First-principles data

When barium chromate (BaCrO4) (#62) is calculated with vdW-DF-cx, the a is 9.050 Å, the lattice parameter b is 5.496 Å and the length of lattice vector c is 7.285 Å. Measurements on it find a = 9.103, b = 5.526, c = 7.337 Å (diffraction, on the paper's own axes).